Simulation summary

Compound; Symmetry; System; Theory; Remark; Result; observed
Ga4TeSeS2; Pm; -; LDA; -; electron effective mass 0.35 electron masses; -
spinel zirconium(IV) nitride; -; -; PET-OMat-S+D3(BJ) (machine-learned potential); -; volume 13.5 Å³ per atom; Zr3N4 (I-43d): volume = 10.94 Å³/atom (diffraction)
RbBe2BO3F2; R32; -; PBE; -; electron effective mass 0.56 electron masses; -
MgZnO2; P3m1; applied [1-100]–[11-20] shear of +1.5%; PBE; -; "mean distance to the nearest neighbour 1.995 Å; shortest distance from Zn to its first shell of neighbours 2.005 Å; longest distance from Zn to its first shell of neighbours 2.007 Å"; -
BaHfS2; R3m; -; MACE-MPA-0 (machine-learned potential); -; formation energy -1.24 eV per atom; -
LaZrNO2; Pmma; -; r²SCAN; -; volume 14.4 Å³ per atom; -
In6AlP4As3; R3m; +0.5% uniaxial deformation along [0001]; LDA; -; volume 25.6 Å³ per atom; -
In3BP4; P-43m; at 0.5 GPa; GFN1-xTB (tight binding); -; volume 22.2 Å³ per atom; -
PbFeO2; P4/mmm; -; MACE-MPA-0 (machine-learned potential); doubtful: it relaxed to a cell whose proportions differ from the given one's by over 8%; lowest optical phonon at the zone centre (negative if imaginary) -127.0 cm⁻¹; -
Pb6O; P-31c; under biaxial strain of -1% in the (0001) plane; revPBE; -; density of states within about 0.4 eV of the Fermi level 0.444 states/eV per atom; -
KLiH2Te2; Pm; -; PBE; -; "lattice constant a 4.804 Å; lattice constant b 5.220 Å; lattice constant c 7.170 Å; density 2.902 g/cm³; mean distance to the nearest neighbour 2.028 Å; β of the conventional cell 105.2 °"; -
TlInAs2; P4/mmm; -; SevenNet-l3i5 (machine-learned potential); -; formation energy 0.08 eV per atom; -
Zn5Sn; R32; -; LDA; -; lowest optical phonon at the zone centre (negative if imaginary) 25.52 cm⁻¹; -
L12 PtFe3; Pm-3m; -; PBE; -; "density of states within about 0.2 eV of the Fermi level 1.053 states/eV per atom; mean Fermi velocity 2.972 10⁵ m/s; spin polarisation near the Fermi level -67.46 %; largest spin moment on one atom 2.767 μB"; ordered moment = 2.7 μB (ordered fcc, for Fe)
PtPd2Cd; C2/m; +2.25% biaxial strain in the (100) plane; PBEsol; -; volume 16.0 Å³ per atom; -
In2TeS; Fmmm; +1.6% uniaxial strain along [001]; PET-MAD-S 1.6 (machine-learned potential); -; "energy relative to the unstrained cell 0.650 meV/atom; uniaxial stress, positive in tension 0.425 GPa"; -
SnSi6; R3m; constrained to the GeSi6 lattice; PBE; -; "mean distance to the nearest neighbour 2.351 Å; mean distance from the Sn site to its 4 nearest neighbours 2.491 Å"; -
Hg2SSe; Cm; +2.4% biaxial strain in (010), no Poisson relaxation; PBEsol; -; "mean distance to the nearest neighbour 2.617 Å; shortest distance from S to its first shell of neighbours 2.590 Å; longest distance from S to its first shell of neighbours 2.630 Å"; -
Fe3Co2Ni; Cmmm; +2% biaxial strain in the (001) plane; EAM (force field); doubtful: it relaxed to a cell whose proportions differ from the given one's by over 8%; volume 11.5 Å³ per atom; -
fluorite-type silica; Fm-3m; -; SevenNet-0 (machine-learned potential); -; energy relative to the C2 structure 1185 meV/atom; -
Mg2ZnO3; P3m1; under biaxial strain of -1.6% in the (0001) plane; LDA; -; electron effective mass 0.33 electron masses; -
PbZnSSe; P4/mmm; -; PBE; -; "density of states within about 0.2 eV of the Fermi level 0.216 states/eV per atom; mean Fermi velocity 6.955 10⁵ m/s"; -
La2FeCoSi2; P-4m2; under biaxial strain of -1.5% in the (001) plane; PBE; -; computed band gap 0.00 eV; -
VZr2N3; I4/mmm; -; WC; -; magnetic moment 0.23 μB per atom; -
LiCoF4; P2_1/c; +2% uniaxial deformation along [010]; PBE; -; "lattice constant a 5.479 Å; lattice constant b 4.831 Å; lattice constant c 5.599 Å; density 3.492 g/cm³; mean distance to the nearest neighbour 1.925 Å; shortest distance from F to its first shell of neighbours 1.838 Å"; LiCoF4 (P21/c): a = 5.435, b = 4.653, c = 5.539 Å (170 K, neutron powder diffraction, on the paper's own axes)
IrLi3N; Pm-3m; -; r²SCAN; -; "density of states within about 0.2 eV of the Fermi level 0.414 states/eV per atom; spin polarisation near the Fermi level -32.87 %; largest spin moment on one atom 1.781 μB"; -
BaCaNb2O6; P4/mmm; -; PBE; -; density of states within about 0.2 eV of the Fermi level 0.239 states/eV per atom; -
Ga3N2As; I-4m2; under biaxial strain of -3% in the (100) plane; PET-OMAD-S (machine-learned potential); -; "energy relative to the unstrained cell 13.94 meV/atom; mean in-plane stress, positive in tension -5.335 GPa"; -
TiMoN2; P-6m2; -; r²SCAN; -; density of states within about 0.2 eV of the Fermi level 0.483 states/eV per atom; -
MnFe2; Fmmm; +1.6% biaxial strain in the (010) plane; PBE; -; "lattice constant a 2.841 Å; lattice constant b 3.925 Å; lattice constant c 12.26 Å; density 8.092 g/cm³; mean distance to the nearest neighbour 2.423 Å; shortest distance from Fe to its first shell of neighbours 2.423 Å"; -
Mg2Zn3O5; I-4m2; +1.5% uniaxial deformation along [001]; LDA; -; computed smallest direct gap 1.255 eV; Zn0.6Mg0.4O (alloy, wurtzite, P63mc): optical gap = 4.35 eV (film, 298 K, approximate, excitonic absorption edge, barrier layers, optical transmittance)
ScBAs2; Amm2; -; SevenNet-0 (machine-learned potential); without LO-TO splitting; highest zone-center phonon 774 cm⁻¹; -